DFT results

NbMo<sub>3</sub>S<sub>7</sub>Se (P3m1, #156), at 8 GPa by LDA => electronic density of states near the Fermi level (within about 0.4 eV) 0.194 states/eV per atom
BaPbBr<sub>6</sub> (R-3m, #166) by WC (remark: doubtful: the cell is unstable against strain in DFT) => elastic tensor component C<sub>11</sub> 14.03 GPa, elastic tensor component C<sub>12</sub> 24.60 GPa, elastic tensor component C<sub>13</sub> 24.79 GPa, elastic tensor component C<sub>33</sub> 65.25 GPa, elastic tensor component C<sub>44</sub> 10.58 GPa
C (Fd-3m, #227), +2% biaxial strain in the (001) plane by r²SCAN => softest optical mode frequency at q = 0 (negative if unstable) 1271 cm⁻¹
Ge<sub>2</sub>N<sub>2</sub>O (Cmc2<sub>1</sub>, #36) by PBE => volume 14.3 A^3/atom; vs observed: volume = 13.68 Å³/atom (diffraction)
InS, 2D sheet, on the lattice of InSe by PBE => E<sub>vac</sub> − E<sub>CBM</sub> 5.31 eV
Ge<sub>2</sub>Sc<sub>2</sub>Te<sub>5</sub> (P-3m1, #164), P-3m1 order with 14% unlike pairs by PBE (remark: doubtful: it includes the strain energy of another functional's geometry) => relative energy vs. the P-3m1 ordering with 29% heteroatomic pairs -4.064 meV atom⁻¹
Ag<sub>2</sub>PbSnSe<sub>4</sub> (I-4, #82), +3.38% shear strain between [110] and [001] by PBE+D3(BJ) (remark: doubtful) => hole conductivity effective mass (directional harmonic mean) 0.742 m_0
B6N5P (P-6m2), at 4 GPa by PBE0 => computed direct gap E<sub>g</sub>,dir 0.874 eV
HfZrCN (P2<sub>1</sub>/m, #11) by PBEsol => electronic density of states near the Fermi level (within about 0.4 eV) 0.241 states/eV per atom, relative energy vs. the P2/m ordering with 25% heteroatomic pairs -0.627 meV atom⁻¹
Pb3Si3N8 (C2) by PBEsol => volume 12.9 A^3/atom
MgCd<sub>2</sub>ZnTe<sub>4</sub> (Cm, #8), -2% biaxial strain in the (001) plane by PBE0@PBE => computed direct gap E<sub>g</sub>,dir 2.455 eV
In2NI (R3m) by r2SCAN+D3(BJ) (remark: doubtful: it includes the strain energy of another functional's geometry) => heat of formation -0.01 eV atom⁻¹
Zn3P2 (Pn-3m) by LDA (remark: doubtful: it includes the strain energy of another functional's geometry) => heat of formation 0.02 eV atom⁻¹; vs observed: Zn3P2 (tetragonal, P42/nmc): formation enthalpy = -39.5 kcal/mol (298 K, from red phosphorus)
GeSiO4 (C2) by PBE => CBM effective mass 0.60 m_0
rutile TiO2 (P42/mnm) by PW91 (remark: without LO-TO splitting) => highest phonon wavenumber at q = 0 (without LO–TO splitting) 774 cm⁻¹; vs observed: highest zone-centre phonon = 24.78 THz, or 826.6 cm⁻¹ (rutile, B2g mode, Raman scattering)
CdZn<sub>3</sub>Te<sub>4</sub> (P3m1, #156), +0.5% uniaxial strain along [0001] by PBE+D4 => elastic strain energy 0.179 meV atom⁻¹, uniaxial stress (tension positive) 0.390 GPa
nitratine (NaNO<sub>3</sub>) (R-3c, #167), +0.75% biaxial strain in the (0001) plane by PBEsol (remark: without LO-TO splitting) => highest phonon wavenumber at q = 0 (without LO–TO splitting) 1411 cm⁻¹; vs observed: NaNO3 (R-3c): highest zone-centre phonon = 1384 cm⁻¹ (powder, film, micro-Raman)
LiNbO3-type ZnTiO<sub>3</sub> (R3c, #161), +1.5% uniaxial strain along [1-100], other dimensions held by PBE (remark: doubtful) => CBM effective mass 2.12 m_0
In<sub>5</sub>BSbPAs<sub>4</sub> (Pm, #6) by PET-OMat-S (machine-learned potential) (remark: without LO-TO splitting) => highest phonon wavenumber at q = 0 (without LO–TO splitting) 557 cm⁻¹
ZnSO<sub>4</sub> (F-43m, #216), at 1.5 GPa by HSE06@PBE => computed direct gap E<sub>g</sub>,dir 6.631 eV
Ca<sub>2</sub>CuO<sub>2</sub>Br<sub>2</sub>, 2D sheet by PBEsol => electronic density of states near the Fermi level (within about 0.2 eV) 0.118 states/eV per atom
WMoO<sub>6</sub>, 2D sheet by PBE (remark: doubtful) => IP 8.75 eV
TaSiGe<sub>2</sub> (P3m1, #156) by PBE (remark: doubtful: it includes the strain energy of another functional's geometry) => heat of formation 0.61 eV atom⁻¹
Na<sub>2</sub>Hf<sub>3</sub>Cl<sub>8</sub> (R-3m, #166), on the lattice of Na2Ti3Cl8 by PBEsol => electronic density of states near the Fermi level (within about 0.4 eV) 0.370 states/eV per atom